Simulation summary

Q: What does PBEsol give for barium gold silicide (BaAu2Si) (P63/mmc)?
A: The lowest optical phonon at the zone centre (negative if imaginary) is 34.20 cm⁻¹.

Task: estimate the HSE06+D3 result for C8H8O2Te2 (P-1) (+1% biaxial strain parallel to (001)).
Answer: calculated band gap 1.22 eV

Q: What does PBEsol give for CaNi2AlAs (I-4m2)?
A: The formation energy is -0.48 eV per atom.

Q: What does r2SCAN give for the Ir-Co-Al compound Ir4CoAl5 (P4/mmm)?
A: The magnetic moment is 0.05 μB per atom.

Task: estimate the BLYP result for strontium lead oxide (SrPbO3) (Imma) (remark: doubtful).
Answer: hole mass (harmonic mean over directions) 0.807 m_e

Q: What does HSE06 give for the V-Zn-Cd-Sn compound VZnCd2Sn3 (C2/m) (remark: not the ground state)?
A: The magnetic moment is 0.42 μB per atom.

Q: What does PBEsol give for the Ni-Co-Ag-In compound Ni2CoAgIn2 (Amm2)?
A: The formation energy is 0.15 eV per atom.

Task: estimate the r2SCAN result for alpha-NbPd3 (+3% biaxial strain parallel to (110)).
Answer: volume 15.9 Å³ per atom
Measurements on unstrained NbPd3 (I4/mmm) find a volume of 15.01 Å³/atom (diffraction).

Task: estimate the MACE-MPA-0 (machine-learned potential) result for Ca2LaPO6 (P21/c).
Answer: lowest optical phonon at the zone centre (negative if imaginary) 67.77 cm⁻¹

Q: What does PET-OMat-S (machine-learned potential) give for Al6As7BiIn2 (P3m1) (remark: without LO-TO splitting)?
A: The highest zone-center phonon is 359 cm⁻¹.

Task: estimate the LDA result for C16H28N2S2Zn (C2).
Answer: calculated smallest direct gap 2.072 eV

Q: What does r2SCAN give for Cu3SbTe4 (I-42m) (+3% biaxial strain parallel to (001))?
A: The calculated band gap is 0.00 eV.

Task: estimate the LDA+U result for IrNi2AgO6 (R3).
Answer: magnetic moment 0.30 μB per atom

Task: estimate the PET-OMAD-S (machine-learned potential) result for MgHg2Pb2Se5 (I-4m2).
Answer: volume 31.8 Å³ per atom

Q: What does PBEsol+SOC give for NpCuPO (P4/nmm) (+1.6% uniaxial strain along [001])?
A: The density of states within about 0.2 eV of the Fermi level is 1.267 states/eV per atom, the largest spin moment on one atom is 2.794 μB and the largest orbital moment on one atom, in size is 2.339 μB.

Q: What does B3PW91 give for ordered BaLaCuSe1.5S1.5 (Pm) (+4.5% biaxial strain parallel to (001))?
A: The calculated smallest direct gap is 2.428 eV.

Task: estimate the r2SCAN result for the Y-Sc-Ir compound YSc4Ir5 (P4/mmm) (+2.4% biaxial strain parallel to (001)).
Answer: calculated band gap 0.00 eV

Q: What does LDA (VWN) give for the Nb-Mo-Pt compound NbMoPt6 (P4/mmm) (-1% biaxial strain parallel to (001))?
A: The magnetic moment is 0.13 μB per atom.

Q: What does r2SCAN give for hafnium titanium chromium carbide (HfTi3CrC5) (R3m)?
A: The lattice constant a is 3.079 Å, the lattice constant c is 37.38 Å, the density is 7.048 g/cm³, the mean distance to the nearest neighbour is 2.155 Å, the shortest distance from Ti to its first shell of neighbours is 2.167 Å and the longest distance from Ti to its first shell of neighbours is 2.175 Å.

Task: estimate the rev-vdW-DF2 result for ordered GaTe0.25Se0.75 (P63mc) (+1.5% uniaxial strain parallel to [1-100]).
Answer: lattice constant a 3.916 Å, lattice constant c 32.27 Å, density 5.030 g/cm³, mean distance to the nearest neighbour 2.496 Å, shortest distance from Te to its first shell of neighbours 2.633 Å and longest distance from Te to its first shell of neighbours 2.638 Å

Q: What does PBEsol give for CaPtGa6 (P4/mmm) (+1% biaxial strain in the (001) plane, other dimensions held)?
A: The density of states within about 0.2 eV of the Fermi level is 0.288 states/eV per atom, the energy relative to the unstrained cell is 1.687 meV/atom and the mean in-plane stress, positive in tension is 1.543 GPa.

Task: estimate the r2SCAN result for sodium indium bismuth iodide (Na2InBiI6) (R3) (-0.5% biaxial strain parallel to (0001)).
Answer: volume 41.7 Å³ per atom

Q: What does HSE06 give for strontium calcium tin silicide (Sr6Ca6SnSi5) (P-6) (+1.5% biaxial strain parallel to (0001))?
A: The calculated smallest direct gap is 0.314 eV.

Q: What does r2SCAN give for As4BGa4N (Imm2)?
A: The density of states within about 0.2 eV of the Fermi level is 0.084 states/eV per atom.